First-principles data

crystal, space group, system, method, result, experimental value
Mn3CuPo4(102) surface, I-42m, spin-restricted, DFT (r2SCAN), specific surface energy 0.32 J m⁻², -
Cu4CrTiO6, Cm, -, r2SCAN+U, shear modulus G 41 GPa; E-modulus 112 GPa, -
hexagonal MnAs, -, -, DFT (r2SCAN), shear modulus G 44 GPa; E-modulus 110 GPa, -
GeNb2O7, P-1, -, r2SCAN+rVV10, net spin moment 0.00 μ_B/atom, -
PdTe2, R-3m, -, DFT (r2SCAN), volume per atom 26.2 Å^3/atom, "PdTe2 (P-3m1): volume = 23.90 Å³/atom (113 K, diffraction)"
Y2Zr5O10N2, P-1, -, DFT (r2SCAN), bulk modulus 186 GPa, -
ZrMnFe, Imma, -, DFT (r2SCAN), net spin moment 1.21 μ_B/atom, -
CsCuMoS4, I-4, -, DFT (r2SCAN), net spin moment 0.00 μ_B/atom, -